monoclinic K2CdThTe3S [Pm] | GGA-PBEsol | atomic volume: 34.7 Å³/atom
trigonal Ca2Ag3 [P-3m1] | PET-MAD-S 1.6 (machine-learned potential) | atomic volume: 26.9 Å³/atom
tetragonal La2BiSb [P4/mmm] | TM | atomic volume: 34.8 Å³/atom
tetragonal LiLaS2 [I4_1/amd] | PET-OMat-S (machine-learned potential) | atomic volume: 23.9 Å³/atom
trigonal Ba2SrSb2 [P-3m1] | GGA-PBEsol | atomic volume: 41.0 Å³/atom
Ru2IrNi2Al5 [P4mm] | GGA-PBEsol | atomic volume: 12.7 Å³/atom
orthorhombic Na4Au2PSb [Amm2] | r²SCAN | atomic volume: 23.6 Å³/atom
tetragonal Nb2Pt [I4/mcm] | MS-PBEl | atomic volume: 17.5 Å³/atom
tetragonal LiNaO [P4/nmm] | TPSS | atomic volume: 12.6 Å³/atom
tetragonal HfZr5As8 [I-4] | GGA-PBEsol | atomic volume: 18.7 Å³/atom
KNaAsH [P3m1] | HISS | atomic volume: 24.8 Å³/atom
monoclinic Ga2S3, at 4 GPa | LDA | atomic volume: 19.0 Å³/atom [experiment: Ga2S3 (Cc) at ambient pressure: volume 21.34 Å³/atom (294 K, diffraction)]
Ge3Si5 [R3m], +1.6% uniaxial strain along [0001] | r²SCAN | atomic volume: 21.3 Å³/atom
tetragonal Ta2NbMo3 [P4/mmm] | GGA-PBEsol | atomic volume: 16.3 Å³/atom
β-BaZrF6 | SevenNet-l3i5+D3(BJ) (machine-learned potential) | atomic volume: 15.4 Å³/atom [experiment: volume 15.02 Å³/atom (293 K, diffraction)]
cubic TiFeCoSi [F-43m] | LAK | atomic volume: 11.9 Å³/atom
monoclinic SrCaPb2TeS3 [Pm] | GGA-PBEsol | atomic volume: 27.5 Å³/atom
trigonal RbCsHg2As2 [P-3m1] | PBE0 | atomic volume: 34.2 Å³/atom
trigonal Na2ThAs2 [P-3m1], +1.2% biaxial strain in the (11-20) plane | HSE06 | atomic volume: 26.8 Å³/atom
tetragonal Ta2PdAu3 [P4mm] | GGA-PBEsol | atomic volume: 16.6 Å³/atom
orthorhombic CoNi2Cu3Zn3Al3 [Cmm2] | r²SCAN+rVV10 | atomic volume: 12.0 Å³/atom
monoclinic Zr5Mo [C2/m] | HSE06 | atomic volume: 21.9 Å³/atom
cubic CaAlF6 [Fm-3m] | mBEEF | atomic volume: 16.8 Å³/atom
rhombohedral AuAlSe2 [R-3m] | HSE06 | atomic volume: 22.9 Å³/atom